{"formula": "W₃MoS₈", "sg": "Pmm2", "case": "phosphorus-for-sulfur substitution (P(S)) (site 2 of 4), x_P = 12.5%", "xc": "TPSS", "theoretical largest spacing between adjacent energy levels near the Fermi level [eV]": 0.485, "theoretical energy gap between occupied and unoccupied states [eV]": 0.000, "experiment": "Mo0.25W0.75S2 (alloy, P63/mmc): band gap 2.27 eV (1 layer, 300 K, scanning tunnelling spectroscopy)"}